First-principles data

trigonal Zr3IrRhAuZn3 (#143), neutral V_{Zn} defect, 27-atom cell, from the pure elements
functional: r2SCAN
defect formation energy: 1.68 eV

monoclinic RuIr2Co intermetallic (#8)
functional: PET-OMat-S (machine-learned potential)
remark: without LO-TO splitting
top optical phonon: 239 cm-1

trigonal rubidium silver telluride (RbAg3Te2) (#164), neutral H_{i} defect, 36-atom cell, from the pure elements
functional: LDA
remark: doubtful: it includes the strain energy of another functional's geometry
defect formation energy: 0.86 eV

tetragonal niobium aluminum boride (Nb4AlB) (#124)
functional: PBEsol
remark: without LO-TO splitting
top optical phonon: 561 cm-1

tetragonal Fe4Zn3 intermetallic (#139), (001) surface plane, 10.0 Å film
functional: PBEsol+DMFT
largest lasting moment of a d shell in the paramagnet: 1.514 μB
largest instantaneous moment of a d shell: 2.188 μB
mass enhancement of the quasiparticles: 3.133

monoclinic Ti8V4Pd3Au intermetallic (#8)
functional: HSE12s
calculated band gap: 0.00 eV

GaAl3AsPSb2 (Cm)
functional: LDA
mean electron mass: 0.13 m_e

beta-zinc orthoarsenite
functional: r2SCAN
volume: 15.4 Å³/atom
observed: volume = 15.22 Å³/atom (120 K, diffraction)

hexagonal titanium niobium aluminum nitride (TiNbAlN) (#187), neutral V_{Ti} defect, 32-atom cell, from the pure elements
functional: HSE06
remark: doubtful: it includes the strain energy of another functional's geometry
defect formation energy: 3.05 eV

HgTe (P3221), Ca substituting for Hg, 8.33% Ca
functional: EV93
calculated widest gap near the Fermi level: 0.914 eV
calculated gap between filled and empty levels: 0.914 eV
observed: undoped HgTe (F-43m): band gap = 0 eV (a semimetal, at an unstated temperature)

LaAu2Ag2 (I4/mmm)
functional: WC
remark: doubtful: it includes the strain energy of another functional's geometry
energy of formation: -0.39 eV/atom

rhombohedral Co2Cu2Al intermetallic (#166), Pb_{Al} defect, 1 in 7
functional: vdW-DF2
remark: doubtful: the cells may be in different spin or electronic states, so their differences needn't come from the stated change
density of states within about 0.4 eV of the Fermi level: 0.948 states/eV per atom
net spin moment of the cell: 13.03 μB

orthorhombic La2Au3Cu intermetallic (#25)
functional: r2SCAN
density of states within about 0.4 eV of the Fermi level: 0.666 states/eV per atom

hexagonal La3IrNi2Zn3 intermetallic (#189), (10-10) surface plane, 12.3 Å film
functional: PBEsol
work function: 2.72 eV

MgIn2Po4 (I-42m), (101) surface, 5.7 Å film
functional: PET-MAD-S 1.6 (machine-learned potential)
surface energy: 0.23 J/m2

orthorhombic ZnGeN2 (Pna21), Si substituting for N (site 1 of 2), 1 in 16
functional: HSE06
lattice constant a: 5.488 Å
lattice constant b: 6.544 Å
lattice constant c: 5.298 Å
mean distance from the doped site to its 4 nearest neighbours: 2.266 Å
change in volume per atom: 4.597 %

CaCuPtGe2 (I-4m2), (100) surface, 4.2 Å film
functional: r2SCAN
mean distance to the nearest neighbour: 2.479 Å
distance between the film's outermost nuclei: 3.310 Å
shortest distance between two atoms: 2.409 Å

tetragonal SrPt2GaAl intermetallic (#119), (100) surface plane, 4.2 Å film
functional: TM
remark: doubtful: it includes the strain energy of another functional's geometry
surface energy: 1.31 J/m2

tetragonal Ti2MnPt2PdAl2 (#115), neutral V_{Al} defect, 32-atom cell, from the pure elements
functional: r2SCAN
remark: doubtful: it includes the strain energy of another functional's geometry
defect formation energy: 2.58 eV

(001) monoclinic VSiO3 surface (#15), 5.0 Å film
functional: HSE06
remark: not the ground state
electron affinity: 3.63 eV

(100) tetragonal LaIrGe2Si surface (#107), 4.4 Å film
functional: SevenNet-0 (machine-learned potential)
surface energy: 0.84 J/m2

tetragonal Zr3Nb3C2N4 (#99)
functional: HSEsol
density of states within about 0.4 eV of the Fermi level: 0.293 states/eV per atom

rhombohedral AgP2BiSe6 (#148)
functional: r2SCAN+D3(BJ)
volume: 25.5 Å³/atom
observed: volume = 25.30 Å³/atom (293 K, diffraction)

TaPt2SSe5 (Cm), sheet, 1 layer
functional: LDA
remark: doubtful
work function: 4.65 eV